Simulation summary

NaPbMgInSe4 (space group Imma)
functional: r2SCANh
formation energy per atom: -1.02 eV per atom

lanthanum phosphide (space group P63/mmc)
functional: HSEsol
cell volume per atom: 27.2 Å^3/atom
measured: LaP (Fm-3m): volume = 27.18 Å³/atom (diffraction)

Pb3Cu2O4 (space group P4/mnc), temperature: 300
functional: r2SCAN+U
phonon thermal conductivity in the c direction at 300 K from the BTE with r2SCAN+U force constants: 2.34 W m-1 K-1

Zn3BeS4 (space group P-43m), temperature: 300
functional: Boltzmann equation in r2SCAN
isotropic average of the lattice thermal conductivity tensor at 300 K (Boltzmann transport, r2SCAN meta-GGA): 18.13 W m-1 K-1
lowest directional κ_L at 300 K (r2SCAN): 18.1 W m-1 K-1
r2SCAN Boltzmann-transport lattice thermal conductivity anisotropy (highest/lowest direction) at 300 K: 1.00
mean relative phonon linewidth at 300 K (BTE, r2SCAN): 0.80 %
r2SCAN BTE coherent share of κ_lat at 300 K: 1.00 %

Co12Pt17 (space group I-43m)
functional: r²SCAN
maximum atomic magnetic moment μ_max: 2.23 Bohr magnetons
μ_0M_s: 0.93 T
abs((N_↑ − N_↓)/(N_↑ + N_↓)) at E_F: 55 %
magnetic energy difference ΔE = E_other − E_FM (lowest-energy other order): 50 meV per magnetic atom

La5Mo2O12 (space group C2)
functional: r2SCAN+U
cell volume per atom: 15.5 Å^3/atom

Y6Bi5Te7 (space group C222), compare: mixture
functional: PBEsol
volume V from the PBE functional revised for solids (PBEsol): 28.64 Å^3/atom
formation energy calculated with the PBEsol functional: -1.100 eV per atom

NaScTi15O32(012) surface (space group Pmm2)
functional: r²SCAN
remark: perhaps lowered by a distortion
surface energy per unit area: 0.24 J m-2

CrBeC2 (space group I-42d)
functional: r²SCAN
shear elastic modulus: 56 GPa
Young's modulus (Y): 152 GPa

Li2Ga3N3H2 (space group R3m), temperature: 300
functional: Boltzmann equation in r2SCAN
isotropic average of the lattice thermal conductivity tensor at 300 K (Boltzmann transport, r2SCAN meta-GGA): 8.67 W m-1 K-1
lowest directional κ_L at 300 K (r2SCAN): 1.80 W m-1 K-1
r2SCAN anisotropy ratio (max/min) of the lattice thermal conductivity κ_L at 300 K: 6.7
mode-averaged phonon linewidth normalized by frequency at 300 K with the r2SCAN meta-GGA: 2.5 %
r2SCAN BTE coherent share of κ_lat at 300 K: 3.54 %

sodium azide (space group C2/m)
functional: an optimally tuned hybrid
calculated bandgap: 7.69 eV

Zr5Al4 (space group P63/mcm)
functional: r²SCAN
cell volume per atom: 19.9 Å^3/atom

Y15Bi4Mg5AsSe15 (space group P4/mmm), wavelength: 555, thickness: 200
functional: r2SCAN+rVV10, from the optical spectrum
plasma frequency of the Drude term: 4.00 eV

TlBa2PbTi2Nb2O12(102) surface (space group P-4m2)
functional: r²SCAN
surface energy per unit area: 1.04 J m-2

TaNb3C4 (space group Pm-3m)
functional: r2SCAN with the coupling to phonons
electronic specific heat coefficient γ calculated with r2SCAN: 12.66 mJ/(mol K²)

YBi2AlO6 (space group R3)
functional: at 0 K, r2SCAN
max. clamped EO coefficient r_ij: 19.87 pm/V
clamped Pockels figure of merit n³r maximised over direction: 240.8 pm/V
highest ratio of constant-strain n³r to relative permittivity along the field: 7.23 pm/V

Ge2ON2 (space group Cmc21), temperature: 300
functional: Boltzmann equation in PET-MAD, on a structure that the potential relaxed and DFT didn't
average lattice thermal conductivity at 300 K from the Boltzmann transport equation with a machine-learned potential: 40.01 W m-1 K-1
κ_ph at 300 K along the most thermally conductive direction, from the BTE using a machine learning potential (MLP): 44.23 W m-1 K-1
Boltzmann-transport lattice thermal conductivity κ_l along the poorest-conducting direction at 300 K from a machine-learned force field: 32.13 W m-1 K-1
lattice thermal conductivity anisotropy ratio κ_max/κ_min at 300 K (BTE, machine-learned potential): 1.38
isotopically pure mean κ_L at 300 K (MLIP, BTE): 42.23 W m-1 K-1
average fractional linewidth Γ/ω at T = 300 K from the phonon BTE with an ML potential: 0.70 %

Ba3SrGa3Al3O12Te (space group R3)
functional: r²SCAN
incompressibility: 80 GPa

Ti7Co6B8 (space group P6/m)
functional: a learned potential, quasi-harmonic to first order, on a structure that the potential relaxed and DFT didn't
average linear thermal expansion coefficient at 300 K (machine-learning potential): 6.6 ppm/K
mean α_L (ML potential, 300–1000 K): 8.0 ppm/K
Grüneisen γ (300 K, ML potential): 1.45
α_V K_T (300 K, ML potential): 4.50 MPa/K
linear thermal expansion coefficient along the a axis at 300 K from a machine-learning potential: 5.6 ppm/K
linear thermal expansion coefficient along the b axis at 300 K from a machine-learned potential: 5.6 ppm/K

IrPTe (space group P213), temperature: 600, bands: hse06, doping: 21
functional: Boltzmann transport at a constant relaxation time (r2SCAN's bands fitted to HSE06's, with spin-orbit coupling)
thermopower at 600 K for electron doping of 10²¹ cm⁻³ within the constant scattering time approximation: -59 μV K⁻¹
conductivity effective mass m*_c at 600 K for an electron concentration of 10²¹ cm⁻³: 1.18 m₀
Fermi surface complexity factor at an electron concentration of 10²¹ cm⁻³ and 600 K: 0.8
power factor S²σ at optimal electron doping at 600 K for a relaxation time of 10 fs: 8.4 μW/(cm K²)
(S²σ)_max for electron doping along the highest-PF axis (CRTA, τ = 10 fs, T = 600 K): 8.4 μW/(cm K²)
ratio of the maximum n-type power factor along the best axis to the worst-axis power factor at the same carrier concentration and 600 K: 1.0

TiCoRuAl (space group F-43m)
functional: r²SCAN
crystal density: 7.53 g/cc
cohesive energy of the solid: 5.57 eV per atom

zinc-blende beryllium sulphide
functional: time-dependent r2SCAN
energy loss at the strongest EEL peak by time-dependent density functional theory: 21.5 eV

anatase TiO2 (space group I41/amd)
functional: r2SCAN+U
formation energy per atom: -3.30 eV per atom
measured: formation enthalpy = -939.7 kJ/mol (anatase, 298 K)

Ta2V3Ge (space group R-3m)
functional: r2SCAN with the coupling to phonons
electronic specific heat coefficient γ calculated with r2SCAN: 18.71 mJ/(mol K²)